When Rh₃RuGe₄ (space group R3) is calculated with a learned potential, on a structure that the potential relaxed and DFT didn't, the MLIP-relaxed volume (no DFT relaxation) is 14.10 Å³ per atom, the MLIP formation energy (MLIP-relaxed structure, no DFT relaxation) is -0.489 eV/atom and the MLIP energy above competing phases (MLIP-relaxed structure, no DFT relaxation) is 45 meV/atom.
When ReTiPb₂O₆ (space group C2/m) is calculated with r²SCAN, the heat of formation is -1.96 eV/atom.
When Pt4CuAl3 (space group Cmmm) is calculated with GGA-PBE, the heat of formation is -0.86 eV/atom.
We ran GGA-PBE on MnF (space group Pnma) and found that its net magnetic moment μ is 0.00 μ_B/atom.
We ran r²SCAN on TaLiTeO₆ (space group R3) and found that its ρ is 6.71 g cm⁻³ and its energy of cohesion is 5.29 eV/atom.
Measurements on CrTbO4 (I41/amd) find a volume of 13.48 Å³/atom (diffraction). When CrTbO₄ (space group Cmc2₁) is calculated with r²SCAN+U, the mean atomic volume is 11.3 Å³ per atom.
When Ni3CuAs2Se2 (space group P-3m1) is calculated with r²SCAN, the B0 is 124 GPa.
We ran r²SCAN+U+rVV10 on PtCoI₆ (space group C2) and found that its ρ is 6.18 g cm⁻³.